GGA-PBEsol run on YGe2NbO8 (space group #82), uniaxial [100] strain of -2% finished: lattice parameter c = 10.75 Å, ρ_calc = 6.020 g/cc, mean nearest-neighbor separation = 1.836 Å, minimum first-shell distance around O = 1.769 Å, longest O bond length in the first coordination shell = 1.787 Å, mean strain normal to the load axis = 0.709 %
mBJ run on yttrium aluminum gallium nitride (YAlGa2N4) (space group #82), uniaxial [001] strain of -0.8% finished: directional harmonic mean hole mass ⟨1/mh*⟩⁻¹ = 1.937 m0
MACE-MPA-0 (machine-learned potential) run on Co-Pt-Al compound CoPtAl2 (space group #225) finished: G_VRH = 42.27 GPa, isotropic Young's modulus in the Voigt–Reuss–Hill (VRH) scheme = 117.8 GPa, stiffness matrix element C11 = 200.9 GPa, stiffness matrix element C12 = 177.2 GPa, stiffness matrix element C44 = 91.62 GPa, Voigt-Reuss-Hill Poisson ratio ν_VRH = 0.394
GGA-PBEsol run on lithium strontium aluminum telluride (Li3SrAlTe4) (space group #215), biaxially strained by +2% in the (001) plane finished: calculated VBM–CBM gap = 1.2 eV
PBE+D3(BJ) run on ordered WSe1.75S0.25 (space group #8), biaxially strained by -1% in the (001) plane (remark: doubtful) finished: electron band mass = 0.44 m0
GGA-PBEsol run on BaMnSb2 (space group I4/mmm), +0.5% uniaxial strain along [110] finished: magnetization M = 0.0 μB per atom
HSE06@PBE run on hexagonal ZnSe, biaxially strained by +1.2% in the (10-10) plane finished: calculated direct band gap = 2.006 eV; vs experiment: unstrained ZnSe (wurtzite, P63mc): band gap = 2.8 eV (300 K, direct)
HSEsol run on PbSi7C8 (space group #156), uniaxial [0001] strain of +1.5% finished: calculated VBM–CBM gap = 0.7 eV
LDA run on VSn2 (space group Fddd), +1.6% uniaxial strain along [010], other dimensions held finished: density of states within about 0.4 eV of the Fermi energy = 0.705 states/eV per atom
PET-MAD-S 1.6 (machine-learned potential) run on Pb3S2Se (space group #164), biaxially strained by +1.6% in the (0001) plane finished: average volume per atom = 28 Å³/atom
GGA-PBEsol run on ordered GaAs0.2Sb0.8 (space group #119) finished: average volume per atom = 28 Å³/atom
PBE0@PBE run on ordered W0.5Mo0.5Se2 (space group #164), biaxially strained by +3% in the (0001) plane finished: calculated direct band gap = 2.304 eV; vs experiment: unstrained W0.5Mo0.5Se2 (alloy, P63/mmc): smallest direct gap = 1.56 eV (optical absorption at room temperature)